PET-MAD-S 1.6 (machine-learned potential) run on Cd4BeTe5 in R3m, no. 160 finished: K0 = 40 GPa
DFT-PBEsol run on TiCr3O6 in R3, +2% uniaxial strain along [1-100] finished: mean ε_trans = -0.693 %
PBE+D3(BJ) run on tetragonal BiOCl in P4/nmm, no. 129, pressurized to 4 GPa finished: calculated minimum direct band gap = 2.946 eV [experiment: BiOCl (P4/nmm) at ambient pressure: smallest direct gap = 3.5 eV (298 K, optical absorption)]
DFT-r2SCAN run on H4PF in P63mc, no. 186 finished: CBM effective mass = 0.55 m_e
DFT-PBEsol run on InPtAgGa in F-43m, no. 216 finished: E_f = -0.07 eV per atom
DFT-PBEsol run on W3C in Pnma, no. 62, (010) plane strained biaxially by -0.8% finished: D(E) averaged from about 0.4 eV below to about 0.4 eV above EF = 0.434 states/eV per atom, total energy per atom referenced to zero strain = 3.310 meV atom⁻¹, half-trace of the in-plane stress tensor (compression negative) = -5.052 GPa
DFT-r2SCAN run on beta-Ti finished: V/N = 17.2 A^3/atom [experiment: volume = 17.68 Å³/atom (298 K, diffraction)]
DFT-PBEsol run on Pt3NiSiGe3 in Pm, no. 6 finished: length of lattice vector a = 5.554 Å, b-axis lattice constant = 3.614 Å, unit-cell parameter c = 6.031 Å, crystallographic density Dx = 12.21 g cm⁻³, average nearest-neighbour interatomic distance = 2.419 Å, β (conventional cell) = 90.21 °
PET-OMat-S (machine-learned potential) run on Sn2PbSi5 in Pm, no. 6 (remark: without LO-TO splitting) finished: highest-frequency Γ mode without LO–TO splitting = 456 cm⁻¹
SCAN run on Sb2S3, nanosheet, isotropic in-plane strain of -0.5% finished: total energy per atom referenced to zero strain = 0.861 meV atom⁻¹, average in-plane stress (tensile positive) = -0.548 N/m
MACE-MPA-0 (machine-learned potential) run on cubic K3Sb, pressurized to 1.5 GPa finished: V/N = 34.4 A^3/atom [experiment: K3Sb (Fm-3m) at ambient pressure: volume = 38.29 Å³/atom (diffraction)]
HSE06@PBE run on SnPbSeTe in R3m, no. 160 finished: calculated bandgap = 0.54 eV
DFT-PBE run on Ba2BiPbO6 in C2/m, no. 12 finished: V/N = 16.7 A^3/atom
vdW-DF-C09 run on LiMo3S6 in P-3m1, no. 164, at the lattice parameters of LiMo3Se6 finished: D(E) averaged from about 0.2 eV below to about 0.2 eV above EF = 0.620 states/eV per atom
DFT-PBE run on Tm2Co14Al3 in R-3m, no. 166 finished: V/N = 12.8 A^3/atom
MACE-MPA-0+D3(BJ) (machine-learned potential) run on CaSO4 in F-43m, no. 216, -0.5% [001] uniaxial strain (remark: without LO-TO splitting) finished: highest-frequency Γ mode without LO–TO splitting = 1063 cm⁻¹ [experiment: unstrained CaSO4 (Cmcm): highest zone-centre phonon = 1160 cm⁻¹ (Raman)]